First-principles data

GdMnNi4 in F-43m, No. 216; phonons alone in PBEsol, with the spins held in order, at 300 K; phonon-limited resistivity at 300 K 25.26 μΩ cm; phonon-limited mean free path of electrons at 300 K 11.3 nm
hafnium disilicide in Fddd, No. 70, spin-orbit: if heavy; the Boltzmann equation for a metal (on r2SCAN's electron-phonon coupling, with PBEsol's spin-orbit correction); phonon-limited resistivity at 300 K 11.91 μΩ cm; phonon-limited resistivity at 300 K along the best direction in r2SCAN, with any correction for spin-orbit coupling 10.66 μΩ cm; ratio of the highest to the lowest resistivity by direction in r2SCAN, with any correction for spin-orbit coupling 1.20; mean free path of electrons at 300 K in r2SCAN, with any correction for spin-orbit coupling 11.6 nm; Drude lifetime of the electrons at 300 K in r2SCAN, with any correction for spin-orbit coupling 12.1 fs; resistivity at 300 K of a square wire 8 nm wide in r2SCAN, with any correction for spin-orbit coupling 22.0 μΩ cm [measured: HfSi2 (Cmcm): resistivity = 50 μΩ cm (295 K)]
As3GeSc4 in Cmmm, No. 65, spin-orbit: if heavy; phonons alone in r2SCAN, at 300 K; phonon-limited resistivity at 300 K 25.33 μΩ cm; mean free path of electrons at 300 K in r2SCAN, with any correction for spin-orbit coupling 13.2 nm
B6Sc2Ta in P6/mmm, No. 191, spin-orbit: if heavy; the Boltzmann equation for a metal (on r2SCAN's electron-phonon coupling, with PBEsol's spin-orbit correction); phonon-limited resistivity at 300 K 7.98 μΩ cm; phonon-limited resistivity at 300 K along the best direction in r2SCAN, with any correction for spin-orbit coupling 7.54 μΩ cm; ratio of the highest to the lowest resistivity by direction in r2SCAN, with any correction for spin-orbit coupling 1.20; mean free path of electrons at 300 K in r2SCAN, with any correction for spin-orbit coupling 19.8 nm; Drude lifetime of the electrons at 300 K in r2SCAN, with any correction for spin-orbit coupling 24.1 fs; resistivity at 300 K of a square wire 8 nm wide in r2SCAN, with any correction for spin-orbit coupling 21.9 μΩ cm
Co2Si3P in P-4m2, spin-orbit: if heavy; phonons alone in r2SCAN, at 300 K; phonon-limited resistivity at 300 K 14.26 μΩ cm; mean free path of electrons at 300 K in r2SCAN, with any correction for spin-orbit coupling 10.5 nm
Ru3Ta5 in R-3m, No. 166, spin-orbit: if heavy; the Boltzmann equation for a metal (on r2SCAN's electron-phonon coupling, with PBEsol's spin-orbit correction); phonon-limited resistivity at 300 K 26.34 μΩ cm; phonon-limited resistivity at 300 K along the best direction in r2SCAN, with any correction for spin-orbit coupling 24.17 μΩ cm; ratio of the highest to the lowest resistivity by direction in r2SCAN, with any correction for spin-orbit coupling 1.33; mean free path of electrons at 300 K 10.2 nm; Drude lifetime of the electrons at 300 K in r2SCAN, with any correction for spin-orbit coupling 13.1 fs; resistivity at 300 K of a square wire 8 nm wide in r2SCAN, with any correction for spin-orbit coupling 46.1 μΩ cm
CoNi2Cu in P4/mmm; phonons alone in PBEsol, with the spins held in order, at 300 K; phonon-limited resistivity at 300 K 2.67 μΩ cm; phonon-limited mean free path of electrons at 300 K 50.1 nm
Ir2P in Fm-3m, spin-orbit: if heavy; the Boltzmann equation for a metal (on r2SCAN's electron-phonon coupling, with PBEsol's spin-orbit correction); phonon-limited resistivity at 300 K 5.66 μΩ cm; phonon-limited resistivity at 300 K along the best direction in r2SCAN, with any correction for spin-orbit coupling 5.66 μΩ cm; ratio of the highest to the lowest resistivity by direction in r2SCAN, with any correction for spin-orbit coupling 1.00; mean free path of electrons at 300 K in r2SCAN, with any correction for spin-orbit coupling 17.1 nm; Drude lifetime of the electrons at 300 K in r2SCAN, with any correction for spin-orbit coupling 16.1 fs; resistivity at 300 K of a square wire 8 nm wide in r2SCAN, with any correction for spin-orbit coupling 16.5 μΩ cm
AlBe6CuLi in I41md, No. 109, spin-orbit: if heavy; phonons alone in r2SCAN, at 300 K; phonon-limited resistivity at 300 K 13.32 μΩ cm; mean free path of electrons at 300 K in r2SCAN, with any correction for spin-orbit coupling 13.5 nm
HfMg2N2 in P63mc, No. 186, spin-orbit: if heavy; the Boltzmann equation for a metal (on r2SCAN's electron-phonon coupling, with PBEsol's spin-orbit correction); phonon-limited resistivity at 300 K 18.40 μΩ cm; phonon-limited resistivity at 300 K along the best direction in r2SCAN, with any correction for spin-orbit coupling 13.15 μΩ cm; ratio of the highest to the lowest resistivity by direction in r2SCAN, with any correction for spin-orbit coupling 6.96; mean free path of electrons at 300 K in r2SCAN, with any correction for spin-orbit coupling 17.5 nm; Drude lifetime of the electrons at 300 K in r2SCAN, with any correction for spin-orbit coupling 24.1 fs; resistivity at 300 K of a square wire 8 nm wide in r2SCAN, with any correction for spin-orbit coupling 27.2 μΩ cm
B3Zr2 in Cmcm, No. 63, spin-orbit: if heavy; phonons alone in r2SCAN, at 300 K; phonon-limited resistivity at 300 K 20.30 μΩ cm; mean free path of electrons at 300 K in r2SCAN, with any correction for spin-orbit coupling 8.9 nm
MgN4Ti3 in Cmmm, No. 65, spin-orbit: if heavy; phonons alone in r2SCAN, at 300 K; phonon-limited resistivity at 300 K 29.43 μΩ cm; mean free path of electrons at 300 K in r2SCAN, with any correction for spin-orbit coupling 3.9 nm
B19 CdMg, spin-orbit: if heavy; phonons alone in r2SCAN, at 300 K; phonon-limited resistivity at 300 K 6.46 μΩ cm; mean free path of electrons at 300 K in r2SCAN, with any correction for spin-orbit coupling 21.6 nm
Na3MgAs in P4/nmm, spin-orbit: if heavy; phonons alone in r2SCAN, at 300 K; phonon-limited resistivity at 300 K 13.31 μΩ cm; mean free path of electrons at 300 K in r2SCAN, with any correction for spin-orbit coupling 26.6 nm
Sc4Be3Si5 in P-6m2, spin-orbit: if heavy; phonons alone in r2SCAN, at 300 K; phonon-limited resistivity at 300 K 17.40 μΩ cm; mean free path of electrons at 300 K in r2SCAN, with any correction for spin-orbit coupling 10.8 nm
AlCo4PSi6 in P-43m, No. 215, spin-orbit: if heavy; phonons alone in r2SCAN, at 300 K; phonon-limited resistivity at 300 K 13.63 μΩ cm; mean free path of electrons at 300 K in r2SCAN, with any correction for spin-orbit coupling 8.4 nm